## NiTe (nickel telluride) in P4₂/m, No. 84
r2SCAN+rVV10 results
net magnetic moment: 0.00 μB per atom

## Ba7MnNb4V4O24 in C2
HSE06 results
net magnetic moment: 0.00 μB per atom

## Mo₅La₃₆TeO₇₂ in P1̄, No. 2
r²SCAN results
net magnetic moment: 0.00 μB per atom

## Ti2CuSi4 in Cmcm
r²SCAN results
net magnetic moment: 0.00 μB per atom

## ThPdAl in P-62m
LDA results
net magnetic moment: 0.00 μB per atom

## Ba₂₄Ge₇WO₄₀ in I4̄m2, No. 119
r2SCANh results
remark: the magnetic order is undecided
net magnetic moment: 0.03 μB per atom

## LiMnFeO₄ (lithium manganese iron oxide) in Imma, No. 74
r2SCAN+U results
net magnetic moment: 0.29 μB per atom

## Cr₂V₄O₁₃ (chromium vanadium oxide) in P2₁/c, No. 14
r2SCAN+U results
net magnetic moment: 0.00 μB per atom

## FeCu in P4/mmm
r²SCAN results
net magnetic moment: 1.45 μB per atom
expt.: FeCu (alloy, Fm-3m): saturation moment per atom 1.162 μB (0 K, saturation magnetization)

## Ti₁₅TcN₈ (titanium technetium nitride) in Imm2, No. 44
r²SCAN results
net magnetic moment: 0.00 μB per atom

## Ta₄SeS in P4/nmm, No. 129
rev-vdW-DF2 results
net magnetic moment: 0.00 μB per atom

## Ti12Ga3Ge in P-6m2
r²SCAN results
net magnetic moment: 0.00 μB per atom